Simulation summary

Al3NSb2 [P3m1] was studied in LDA, where its V/N equals 21.5 Å³ per atom.
Within PET-OMAD-S (machine-learned potential), NaCu4Sb2 [R-3m] is found to have a V/N of 18.5 Å³ per atom.
trigonal FePO4 was studied in PBEsol (remark: not the ground state), where its V/N equals 14.2 Å³ per atom. Measurements on it find a volume of 13.62 Å³/atom (173 K, diffraction).
LuPtSn2 [P4/mmm, tetragonal] was studied in PBEsol, where its V/N equals 20.5 Å³ per atom.